First-principles data

According to GW (G₀W₀@HSE06), RbRhTe₂ (#166) (on the lattice of KRhTe2) has a theoretical E_g of 1.68 eV. According to PBEsol, Ti₂AgAl₈ (#123) (remark: without LO-TO splitting) has a highest Γ-point phonon frequency of 351 cm^-1. At the rev-vdW-DF2 level, LiIrS2 (P-3m1) shows a single-crystal elastic constant C13 of 38.72 GPa, a single-crystal elastic constant C33 of 89.29 GPa, a single-crystal elastic constant C44 of 32.65 GPa, a Voigt-Reuss-Hill Poisson ratio ν_VRH of 0.259, a polycrystalline P-wave velocity of 4.493 km/s and a shear sound speed (polycrystalline) of 2.564 km/s. According to LDA, Pb₂HgO₂Cl₂ (#12) (remark: doubtful: it includes the strain energy of another functional's geometry) has a ΔE_f of -1.18 eV atom⁻¹. According to LDA, 1T-PdSe₂ (#164) (at 10 GPa) has an average volume per atom of 17.1 Å³/atom. Measurements on PdSe2 (Pbca) at ambient pressure find a volume of 21.20 Å³/atom (diffraction). At the MACE-MPA-0+D3(BJ) (machine-learned potential) level, Li₃H₃I₂ClBr₃ (#8) (+1% biaxial strain in the (001) plane) shows an average volume per atom of 25.1 Å³/atom. At the GFN1-xTB (tight binding) level, In5P4Sb (I-4m2) (-2% biaxial strain in the (001) plane) shows an average volume per atom of 27.5 Å³/atom. According to optB88-vdW, RbKCaPbO₄ (#10) has an average volume per atom of 16.9 Å³/atom.